Calculated properties

evGW@r2SCAN predicts that rhombohedral Al₃SbO₇ (#160) (same cell size and shape as Al₃PO₇) has a calculated electronic band gap of 4.9 eV.
RS-DDH predicts that Cd2InSbO6 (R3) has a calculated electronic band gap of 2.6 eV.
LDA gives orthorhombic InB₃N₄ (#38) a calculated electronic band gap of 0.6 eV.
r2SCAN gives monoclinic Cd₃Zn₂Te₄Se (#8) (at p = 6 GPa) a calculated electronic band gap of 1.5 eV.
TPSSh predicts that rhombohedral BiZnPTe (#166) (+1% isotropic strain within the (0001) plane) has a calculated electronic band gap of 0.9 eV.
SCAN0 gives tetragonal AgCuMgSiSe₄ (#82) a calculated electronic band gap of 2.7 eV.
r2SCAN0 predicts that monoclinic Ba₂SrWO₆ (#12) (+0.75% isotropic strain within the (010) plane) has a calculated electronic band gap of 5.3 eV.
HSE06 predicts that V2Pb (I4/mmm) has a calculated electronic band gap of 0.0 eV.
HSE06+D3 predicts that tetragonal C₂HgN₂ (#122) (at p = 6 GPa) has a calculated electronic band gap of 5.6 eV.
TM predicts that rhombohedral As₂SSe₂ (#166) (-1.2% uniaxial strain parallel to [11-20]) has a calculated electronic band gap of 0.6 eV. As measured, unstrained As2SSe2 (amorphous) has an optical gap of 1.94 eV.
HSE06 predicts that Pb2MgSn2S5 (R-3m) has a calculated electronic band gap of 0.3 eV.
HSE06 gives orthorhombic cadmium germanium arsenide (#38) (same cell size and shape as CdSiAs₂) a calculated electronic band gap of 0.0 eV. Measurements on unstrained CdGeAs2 (I-42d) find a band gap of 0.57 eV.
HSE06 gives rhombohedral Ca₂Ir₃Pb (#166) a calculated electronic band gap of 0.0 eV.
HISS gives tetragonal IrPtNiGa (#129) (remark: doubtful: it relaxed to a cell whose proportions differ from the given one's by over 8%) a calculated electronic band gap of 0.0 eV.
LDA predicts that monoclinic Pt₅CoCu₄Bi₂ (#8) has a calculated electronic band gap of 0.0 eV.
HSE06 gives trigonal Y₃P₂Bi (#164) (at p = 4 GPa) a calculated electronic band gap of 0.0 eV.